We ran r²SCAN on Fe10 Ga4 Te3 [P63/m] and found that its largest atomic magnetic moment is 2.73 Bohr magnetons, its volume magnetization μ_0M is 1.13 T, its abs((N_↑ − N_↓)/(N_↑ + N_↓)) at E_F is 19 % and its ferromagnetic stabilization energy relative to the lowest competing magnetic order is 33 meV per magnetic atom.
When Al1 Co8 O51 Si16 Tc1 Ti3 [P1] is calculated with r2SCAN+U+rVV10 (remark: the magnetic order is undecided), the largest atomic magnetic moment is 2.58 Bohr magnetons, the volume magnetization μ_0M is 0.24 T and the ferromagnetic stabilization energy relative to the lowest competing magnetic order is 0.0 meV per magnetic atom.
We ran r²SCAN on Al3 Ga1 Mn1 [Imma] and found that its largest atomic magnetic moment is 2.29 Bohr magnetons, its volume magnetization μ_0M is 0.00 T, its abs((N_↑ − N_↓)/(N_↑ + N_↓)) at E_F is 0.00 % and its ferromagnetic stabilization energy relative to the lowest competing magnetic order is -52 meV per magnetic atom.
When Mg1 O3 Rh1 [R-3] is calculated with r²SCAN, the largest atomic magnetic moment is 0.53 Bohr magnetons, the volume magnetization μ_0M is 0.22 T, the abs((N_↑ − N_↓)/(N_↑ + N_↓)) at E_F is 100 % and the ferromagnetic stabilization energy relative to the lowest competing magnetic order is 12.5 meV per magnetic atom.
When Al1 Gd1 Mg1 O4 [Pmc21] is calculated with r²SCAN (remark: the magnetic order is undecided), the largest atomic magnetic moment is 6.87 Bohr magnetons, the volume magnetization μ_0M is 0.00 T and the ferromagnetic stabilization energy relative to the lowest competing magnetic order is 0.0 meV per magnetic atom.
We ran HSE06 on Al2 Ni6 O9 [R-3] and found that its largest atomic magnetic moment is 1.67 Bohr magnetons, its volume magnetization μ_0M is 0.00 T and its ferromagnetic stabilization energy relative to the lowest competing magnetic order is -58.1 meV per magnetic atom.
We ran r²SCAN on AgReO3 [Pn-3] (remark: the magnetic order is undecided) and found that its largest atomic magnetic moment is 0.13 Bohr magnetons, its volume magnetization μ_0M is 0.06 T, its abs((N_↑ − N_↓)/(N_↑ + N_↓)) at E_F is 17 % and its ferromagnetic stabilization energy relative to the lowest competing magnetic order is 2 meV per magnetic atom.
We ran r2SCAN+U on CuMnCrO4 [P4122] and found that its largest atomic magnetic moment is 3.13 Bohr magnetons, its volume magnetization μ_0M is 0.97 T and its ferromagnetic stabilization energy relative to the lowest competing magnetic order is 23 meV per magnetic atom.
We ran r²SCAN on Au2 Ir3 Mn2 [I4/mmm] and found that its largest atomic magnetic moment is 3.89 Bohr magnetons, its volume magnetization μ_0M is 0.00 T, its abs((N_↑ − N_↓)/(N_↑ + N_↓)) at E_F is 0.00 % and its ferromagnetic stabilization energy relative to the lowest competing magnetic order is -186 meV per magnetic atom.
When Al35 Gd1 N36 [P3m1] is calculated with r²SCAN (remark: the magnetic order is undecided), the largest atomic magnetic moment is 6.78 Bohr magnetons, the volume magnetization μ_0M is 0.11 T and the ferromagnetic stabilization energy relative to the lowest competing magnetic order is 0.0 meV per magnetic atom.
When Ba7 Fe4 K1 S16 [Pm] is calculated with r2SCAN+rVV10, the largest atomic magnetic moment is 3.02 Bohr magnetons, the volume magnetization μ_0M is 0.00 T, the abs((N_↑ − N_↓)/(N_↑ + N_↓)) at E_F is 29 % and the ferromagnetic stabilization energy relative to the lowest competing magnetic order is -26.7 meV per magnetic atom.
We ran r²SCAN on Ca1 K2 Mn4 Na1 O16 Sr1 Y3 [P-1] and found that its largest atomic magnetic moment is 2.39 Bohr magnetons, its volume magnetization μ_0M is 0.00 T and its ferromagnetic stabilization energy relative to the lowest competing magnetic order is -21 meV per magnetic atom.
We ran r²SCAN on N32 Si15 Tc1 [R-3] and found that its largest atomic magnetic moment is 1.70 Bohr magnetons, its volume magnetization μ_0M is 0.00 T and its ferromagnetic stabilization energy relative to the lowest competing magnetic order is -2 meV per magnetic atom.
We ran r²SCAN on Cr10 Fe1 Mn1 N12 [P4mm] and found that its largest atomic magnetic moment is 3.37 Bohr magnetons, its volume magnetization μ_0M is 0.00 T, its abs((N_↑ − N_↓)/(N_↑ + N_↓)) at E_F is 0.00 % and its ferromagnetic stabilization energy relative to the lowest competing magnetic order is -181 meV per magnetic atom.
We ran r2SCANh on NaBiNiWO6 [Pc] and found that its largest atomic magnetic moment is 1.70 Bohr magnetons, its volume magnetization μ_0M is 0.00 T and its ferromagnetic stabilization energy relative to the lowest competing magnetic order is -9 meV per magnetic atom.
When Zn4Fe2O7 [C2/m] is calculated with r2SCAN+U, the largest atomic magnetic moment is 3.72 Bohr magnetons, the volume magnetization μ_0M is 0.00 T and the ferromagnetic stabilization energy relative to the lowest competing magnetic order is -166 meV per magnetic atom.
When Cu2 Nd1 O4 [C2/c] is calculated with r²SCAN (remark: 4f moments left out), the largest atomic magnetic moment is 0.56 Bohr magnetons, the volume magnetization μ_0M is 0.00 T and the ferromagnetic stabilization energy relative to the lowest competing magnetic order is -2 meV per magnetic atom.
When VCo3 [Pm-3m] is calculated with r²SCAN, the largest atomic magnetic moment is 1.13 Bohr magnetons, the volume magnetization μ_0M is 0.50 T and the abs((N_↑ − N_↓)/(N_↑ + N_↓)) at E_F is 93 %.
When CaVO2 [R-3m] is calculated with r2SCAN+U, the largest atomic magnetic moment is 2.20 Bohr magnetons, the volume magnetization μ_0M is 0.00 T and the ferromagnetic stabilization energy relative to the lowest competing magnetic order is -129 meV per magnetic atom.
When Ba6 Hf1 Mg2 Mn1 Mo2 O18 [I4/mmm] is calculated with r2SCAN+U, the largest atomic magnetic moment is 2.61 Bohr magnetons, the volume magnetization μ_0M is 0.00 T and the ferromagnetic stabilization energy relative to the lowest competing magnetic order is -5 meV per magnetic atom.
When FeTi2N3 [P21/m] is calculated with r²SCAN, the largest atomic magnetic moment is 3.34 Bohr magnetons, the volume magnetization μ_0M is 0.00 T, the abs((N_↑ − N_↓)/(N_↑ + N_↓)) at E_F is 0.00 % and the ferromagnetic stabilization energy relative to the lowest competing magnetic order is -58 meV per magnetic atom.
When Hf1 Sb1 Y1 [I4/mmm] is calculated with r²SCAN (remark: the magnetic order is undecided), the largest atomic magnetic moment is 0.06 Bohr magnetons, the volume magnetization μ_0M is 0.04 T, the abs((N_↑ − N_↓)/(N_↑ + N_↓)) at E_F is 23 % and the ferromagnetic stabilization energy relative to the lowest competing magnetic order is 1 meV per magnetic atom.
When Mo1 O5 P1 [P4/n] is calculated with r2SCAN+U (remark: the magnetic order is undecided), the largest atomic magnetic moment is 0.43 Bohr magnetons, the volume magnetization μ_0M is 0.14 T and the ferromagnetic stabilization energy relative to the lowest competing magnetic order is 0.0 meV per magnetic atom.
When Al1 Fe6 Sb3 [P63/m] is calculated with r²SCAN, the largest atomic magnetic moment is 2.81 Bohr magnetons, the volume magnetization μ_0M is 1.11 T, the abs((N_↑ − N_↓)/(N_↑ + N_↓)) at E_F is 26 % and the ferromagnetic stabilization energy relative to the lowest competing magnetic order is 60 meV per magnetic atom.
When Lu3Y3Ni2 [Pmc21] is calculated with r²SCAN, the largest atomic magnetic moment is 0.08 Bohr magnetons, the volume magnetization μ_0M is 0.07 T and the abs((N_↑ − N_↓)/(N_↑ + N_↓)) at E_F is 17 %.
When Na1 O24 Tc1 Y11 Zr3 [P1] is calculated with r²SCAN (remark: the magnetic order is undecided), the largest atomic magnetic moment is 0.64 Bohr magnetons, the volume magnetization μ_0M is 0.02 T and the ferromagnetic stabilization energy relative to the lowest competing magnetic order is 0.0 meV per magnetic atom.
When Cs1 Nb1 S4 Sc2 [P2/c] is calculated with r2SCAN+rVV10, the largest atomic magnetic moment is 1.01 Bohr magnetons, the volume magnetization μ_0M is 0.00 T, the abs((N_↑ − N_↓)/(N_↑ + N_↓)) at E_F is 0.00 % and the ferromagnetic stabilization energy relative to the lowest competing magnetic order is -141 meV per magnetic atom.
When Ca2 Fe2 O5 (Pnma) is measured, the ordered moment is 4.5 μB (for Fe, 4.2 K). We ran r2SCAN+U on Ca2 Fe2 O5 [P-3m1] and found that its largest atomic magnetic moment is 3.70 Bohr magnetons, its volume magnetization μ_0M is 0.00 T and its ferromagnetic stabilization energy relative to the lowest competing magnetic order is -118 meV per magnetic atom.
We ran r²SCAN on Co18Au20Ge3 [P-3] (remark: the magnetic order is undecided) and found that its largest atomic magnetic moment is 1.97 Bohr magnetons and its abs((N_↑ − N_↓)/(N_↑ + N_↓)) at E_F is 49 %.
When CuPtO2 [Pmna] is calculated with r²SCAN, the largest atomic magnetic moment is 0.58 Bohr magnetons, the volume magnetization μ_0M is 0.00 T and the ferromagnetic stabilization energy relative to the lowest competing magnetic order is -33 meV per magnetic atom.
In the lab, Sr2NiMoO6 (I4/m) shows an ordered moment of 1.92 μB (for Ni, 2 K, neutron powder diffraction). We ran r2SCAN+U on Sr2NiMoO6 [I4/m] and found that its largest atomic magnetic moment is 1.70 Bohr magnetons, its volume magnetization μ_0M is 0.00 T and its ferromagnetic stabilization energy relative to the lowest competing magnetic order is -17 meV per magnetic atom.
When Na8GdGa6Ge5O24(CH4)(BH4) [P2] is calculated with r²SCAN (remark: the magnetic order is undecided), the largest atomic magnetic moment is 6.79 Bohr magnetons, the volume magnetization μ_0M is 0.10 T and the ferromagnetic stabilization energy relative to the lowest competing magnetic order is 0.0 meV per magnetic atom.